Simulation summary

Formula  Symmetry  System  Method  Remark  Result  experiment
tetragonal calcium magnesium hydride (CaMg$_{2}$H$_{6}$)  P4/mmm, tetragonal  fixed SrMg$_{2}$H$_{6}$ cell  PBE0  -  theoretical electronic band gap 4.22 eV  -
MgZrMn4  F-43m  -  HSE06  -  min. optical phonon freq. at Γ (imag. as negative) 97.35 cm^-1  -
rhombohedral cesium sodium lithium arsenide (CsNaLiAs)  R3m, rhombohedral  -  RPA@r2SCAN  -  formation energy per atom -0.56 eV/atom  -
rhombohedral potassium cadmium arsenide (K$_{4}$CdAs$_{2}$)  R$\bar{3}$m, rhombohedral  at 6 GPa  LAK  -  theoretical electronic band gap 1.44 eV  -
Y3CuZn2  P4/mmm  -  PBEsol  -  theoretical electronic band gap 0.00 eV  -
tetragonal Y$_{3}$Ru$_{2}$In intermetallic  P4/mmm, tetragonal  -  PBEsol+DMFT  -  largest lasting magnetic moment of any d shell in the paramagnetic regime 0.030 μB; maximum short-time (τ = 0) d-shell moment 1.458 μB; mass enhancement factor 1.079  -
Cu3Si2  R-3m  +1.12% shear strain between [0001] and [1-100]  vdW-DF2  -  average DOS within approximately ±0.2 eV of the Fermi level 0.313 states/eV per atom; strain energy 0.213 meV/atom; shear stress 0.430 GPa  -
monoclinic C$_{2}$H$_{6}$Zn  P2$_{1}$/c, monoclinic  -  PET-OMat-S+D3(BJ) (machine-learned potential)  -  min. optical phonon freq. at Γ (imag. as negative) 62.59 cm^-1  -
cubic Mg$_{7}$In intermetallic  Fm$\bar{3}$m, cubic  -  r2SCAN+D3(BJ)+SOC  -  formation energy per atom -0.04 eV/atom  -
orthorhombic molybdenum monoboride  -  +3.6% biaxial (100) strain at constant perpendicular cell length  HSEsol  -  min. optical phonon freq. at Γ (imag. as negative) 177.4 cm^-1  -
MgIn2Se3S  P1  -  r2SCAN+D3(BJ)  -  hole effective mass (harmonic mean over directions) 0.469 m_0  -
BeZn5SSe5  Pm  at 0.5 GPa  AM05  -  theoretical lowest direct bandgap 1.639 eV  -
TiMo2Sb  P42/mmc  -  PBEsol  -  formation energy per atom -0.23 eV/atom  -
rhombohedral vanadium iron aluminum silicide (VFe$_{4}$AlSi$_{2}$)  R$\bar{3}$m, rhombohedral  (10$\bar{1}$0)-plane biaxial strain: -1.5%  HISS  -  theoretical electronic band gap 1.71 eV  -
orthorhombic TiRhPdCu intermetallic  Pmmm, orthorhombic  -  LDA  -  mean atomic volume 13.1 Å³ per atom  -
tetragonal silver zinc indium oxide (AgZn$_{2}$InO$_{4}$)  I$\bar{4}$2m, tetragonal  -  TM  -  formation energy per atom -1.12 eV/atom  -
tetragonal SrMg$_{2}$Zn$_{2}$ intermetallic  I4/mmm, tetragonal  -  PET-MAD-S 1.6 (machine-learned potential)  -  formation energy per atom -0.21 eV/atom  -
Nb4CuIn  I422  -  WC  -  average DOS within approximately ±0.2 eV of the Fermi level 0.874 states/eV per atom  -
monoclinic sodium magnesium hafnium telluride (Na$_{2}$MgHfTe$_{4}$)  P2/m, monoclinic  -  HISS  -  mean atomic volume 28.9 Å³ per atom  -
rhombohedral La$_{2}$SeF$_{2}$Cl$_{2}$  R$\bar{3}$m, rhombohedral  -  PET-MAD-S 1.6+D3(BJ) (machine-learned potential)  -  C$_{44}$ 19.07 GPa; Poisson's ratio (Voigt–Reuss–Hill average) 0.275  -
rhombohedral Al$_{7}$P$_{2}$AsSb$_{4}$  R3m, rhombohedral  -  PET-OMAD-S (machine-learned potential)  -  mean atomic volume 25.5 Å³ per atom  -
monoclinic Ti$_{4}$Co$_{7}$Ni intermetallic  P2/m, monoclinic  at 5 GPa  HSE03  -  theoretical electronic band gap 0.00 eV  -
orthorhombic ordered PbGe$_{1.5}$Si$_{1.5}$  Amm2, orthorhombic  -  HISS  -  mean atomic volume 25.0 Å³ per atom  -
trigonal NiCu$_{3}$In$_{2}$ intermetallic  P$\bar{3}$m1, trigonal  -  HISS  -  theoretical electronic band gap 0.00 eV  -
orthorhombic Rb$_{4}$Br$_{2}$IClF$_{4}$  Amm2, orthorhombic  -  SevenNet-l3i5 (machine-learned potential)  without LO-TO splitting  ω$_{max}$(Γ) 302 cm^-1  -
rhombohedral Sc$_{2}$SeO  R$\bar{3}$m, rhombohedral  -  PBEsol  -  C$_{13}$ 76.46 GPa; C$_{33}$ 224.6 GPa; C$_{44}$ 88.14 GPa; Poisson's ratio (Voigt–Reuss–Hill average) 0.236; aggregate compressional wave velocity V$_{P}$ 6.705 km s⁻¹; v$_{t}$ (polycrystal) 3.943 km s⁻¹  -
Sr2Zn  I4/mmm  -  r2SCAN  -  mean atomic volume 37.3 Å³ per atom  -
Ba2Mg2Bi2O  P63/mmc  -  PBEsol  -  mean atomic volume 28.9 Å³ per atom  -
trigonal sodium zirconium arsenide (Na$_{2}$ZrAs$_{2}$)  P$\bar{3}$m1, trigonal  -  TPSS  -  average DOS within approximately ±0.2 eV of the Fermi level 0.119 states/eV per atom  -
trigonal PtPdTe$_{3}$S  P3m1, trigonal  -  PBEsol+DMFT  -  largest lasting magnetic moment of any d shell in the paramagnetic regime 0.059 μB; maximum short-time (τ = 0) d-shell moment 0.891 μB; mass enhancement factor 1.026  -
scrutinyite (lead dioxide)  -  ε_[100] = +0.5%, uniaxial  vdW-DF3-opt2  -  mean atomic volume 13.9 Å³ per atom  unstrained PbO2 (Pbcn): volume = 13.49 Å³/atom (diffraction)
tetragonal rubidium sodium indium fluoride (Rb$_{2}$NaInF$_{6}$)  I4/m, tetragonal  (110)-plane biaxial strain: +1.2%  PET-MAD-S 1.6 (machine-learned potential)  doubtful  strain energy 1.309 meV/atom; half-trace of the in-plane stress tensor (compression negative) 1.040 GPa  -